First-principles data

Q: What does DFT (LDA) give for MnNi2Si (Fm-3m)?
A: The magnetic moment is 0.9 Bohr magnetons per atom.

Q: What does DFT-PBE give for Fe$_2$CoPd (P4/mmm, #123) (uniaxial [100] strain of +1.6%)?
A: The magnetic moment is 1.9 Bohr magnetons per atom.

Task: estimate the DFT-r2SCAN result for Sc$_2$Ni$_2$N$_3$I$_3$ (P$\bar{6}$m2, #187).
Answer: magnetic moment 0.3 Bohr magnetons per atom

Task: estimate the LDA (VWN) result for Zr3VS8 (P2/m).
Answer: magnetic moment 0.1 Bohr magnetons per atom

Task: estimate the DFT-PBEsol result for Co (Fm-3m).
Answer: magnetic moment 1.6 Bohr magnetons per atom
In experiments on it, the saturation moment per atom is 1.7 μB (fcc, approximate value).

Q: What does DFT-PBEsol give for TiCo2Ni (P4/mmm) (+1.6% biaxial strain in the (100) plane)?
A: The magnetic moment is 0.4 Bohr magnetons per atom.

Q: What does PBE+D3(BJ) give for Mo2V2S7Te (P3m1) (+2% biaxial strain in the (0001) plane, other dimensions held)?
A: The magnetic moment is 0.1 Bohr magnetons per atom.

Task: estimate the RPBE result for VSiC$_2$ (P3m1, #156) (in the unit cell of MoSiC$_2$).
Answer: magnetic moment 0.1 Bohr magnetons per atom

Q: What does DFT-PBEsol give for NbWCo4 (F-43m) (remark: doubtful)?
A: The magnetic moment is 0.0 Bohr magnetons per atom.

Q: What does MS2 give for Fe6PtCo (P4/mmm)?
A: The magnetic moment is 2.3 Bohr magnetons per atom.

Task: estimate the DFT-PBEsol result for MnFe$_2$Pd$_4$Ni$_5$ (Pmm2, #25).
Answer: magnetic moment 1.2 Bohr magnetons per atom

Q: What does DFT-r2SCAN give for NaMnO$_2$ (P$\bar{1}$, #2) ((001) in-plane biaxial strain of -3.6%)?
A: The magnetic moment is 0.0 Bohr magnetons per atom.

Q: What does DFT-PBEsol give for MnP-type FeAs (Pnma) (+3% biaxial strain in the (001) plane)?
A: The magnetic moment is 0.0 Bohr magnetons per atom.

Q: What does DFT-r2SCAN give for Co2NaO4Sb (P4/nmm, no. 129)?
A: The magnetic moment is 0.0 Bohr magnetons per atom.

Q: What does DFT (LDA) give for CuFeSeTe (Pmm2, #25) ((001) in-plane biaxial strain of +0.8%)?
A: The magnetic moment is 0.0 Bohr magnetons per atom.

Task: estimate the PBE+U result for Li$_2$MnF$_6$ (Cmmm, #65).
Answer: magnetic moment 0.3 Bohr magnetons per atom

Q: What does DFT-r2SCAN give for Heusler Co$_2$VSi (in the unit cell of Co$_2$FeSi)?
A: The magnetic moment is 0.8 Bohr magnetons per atom.

Task: estimate the DFT-r2SCAN result for ZnCrAlO$_4$ (Imma, #74).
Answer: magnetic moment 0.0 Bohr magnetons per atom

Task: estimate the LAK result for Pb$_2$SbVO$_6$ (Pmm2, #25).
Answer: magnetic moment 0.1 Bohr magnetons per atom

Task: estimate the PBE+U result for GdZn2Al (R-3m).
Answer: magnetic moment 0.0 Bohr magnetons per atom

Task: estimate the AM05 result for CrWN$_2$ (Imm2, #44).
Answer: magnetic moment 0.2 Bohr magnetons per atom

Task: estimate the r²SCAN+rVV10 result for MnS (I$\bar{4}$m2, #119) ((001) in-plane biaxial strain of +2%).
Answer: magnetic moment 0.0 Bohr magnetons per atom

Q: What does DFT-PBEsol give for GdCo$_2$GeSi (I4mm, #107)?
A: The magnetic moment is 1.4 Bohr magnetons per atom.

Task: estimate the optB88-vdW result for CaIrO$_3$ (Cmcm, #63) (under 4 GPa pressure) (remark: doubtful).
Answer: magnetic moment 0.1 Bohr magnetons per atom
Measurements on CaIrO3 (Cmcm) at ambient pressure find a saturation moment per atom of 0.008 μB (polycrystal, 5 K, SQUID magnetometry).